{"compound": "YSc2InN4", "space_group": "P4/mmm", "method": "DFT (LDA)", "heat of formation [eV atom⁻¹]": -1.6}
{"compound": "PbHfO3", "space_group": "P4mm", "method": "HSEsol", "remark": "doubtful: it includes the strain energy of another functional's geometry", "relative energy vs. the Pm-3m polymorph [meV atom⁻¹]": -39.08}
{"compound": "monoclinic MnFe2Ni3", "space_group": "P2/m", "system": "-2.25% equibiaxial strain in (001)", "method": "WC", "magnetization M [μB/atom]": 1.3}
{"compound": "trigonal ordered In0.25Ga0.75Sb", "space_group": "P3m1", "system": "-3% equibiaxial strain in (0001)", "method": "PET-OMat-S (machine-learned potential)", "V/N [A^3/atom]": 30}
{"compound": "tetragonal PtPd3CuAl3", "space_group": "P4mm", "system": "-1.2% equibiaxial strain in (100)", "method": "DFT (PBE)", "remark": "doubtful", "E_strained − E_unstrained [meV atom⁻¹]": 0.051}
{"compound": "MnFe2Co3Ni6", "space_group": "Pmm2", "system": "on the lattice of MnFe2Pt3Ni6", "method": "DFT (PBEsol)", "mean nearest-neighbour (NN) spacing [angstrom]": 2.544, "mean Co-site bond distance (CN = 12) [angstrom]": 2.572}
{"compound": "cubic zinc telluride", "measured": "band gap = 2.39 eV (2 K)", "method": "GW (G₀W₀@PBE)", "calculated minimum vertical band gap [eV]": 2.282}
{"compound": "tetragonal Sr2RuTaO6", "space_group": "P4/mmm", "system": "-0.8% equibiaxial strain in (001)", "method": "SCAN", "electronic density of states near the Fermi level (within about 0.2 eV) [states/eV per atom]": 0.179, "spin polarization near the Fermi level [%]": -80.21, "maximum spin magnetic moment on a single atom [μ_B]": 0.789}
{"compound": "WRe", "space_group": "Cmmm", "system": "+1% biaxial strain in the (100) plane", "method": "DFT (PBEsol)", "V/N [A^3/atom]": 15}
{"compound": "orthorhombic TiW", "space_group": "Cmmm", "system": "+2% equibiaxial strain in (010)", "method": "DFT (PBE)", "V/N [A^3/atom]": 16}
{"compound": "trigonal Ta2NbVGe2", "space_group": "P3m1", "method": "DFT (PBE)", "electronic density of states near the Fermi level (within about 0.4 eV) [states/eV per atom]": 0.638}
{"compound": "V2Se3Te", "system": "sheet, -2.4% biaxial strain in its plane", "method": "DFT (r2SCAN)", "remark": "doubtful", "E_vac − E_CBM [eV]": 4.7}
{"compound": "rhombohedral ordered Hg0.5Zn0.5S", "space_group": "R3m", "system": "-2.4% equibiaxial strain in (11-20)", "method": "CHGNet 0.3.0 (machine-learned potential)", "E_strained − E_unstrained [meV atom⁻¹]": 4.190, "average in-plane stress (σ_xx + σ_yy)/2 (tensile > 0) [GPa]": -1.184}
{"compound": "rhombohedral Na6ZnGa2", "space_group": "R-3m", "method": "DFT (PBE)", "V/N [A^3/atom]": 27}
{"compound": "Re2AuGa", "space_group": "P4/mmm", "method": "DFT (PBEsol)", "heat of formation [eV atom⁻¹]": 0.5}
{"compound": "orthorhombic W2MoSi6", "space_group": "C222", "system": "-1% equibiaxial strain in (001)", "method": "DFT (PBE)", "calculated band gap [eV]": 0.0}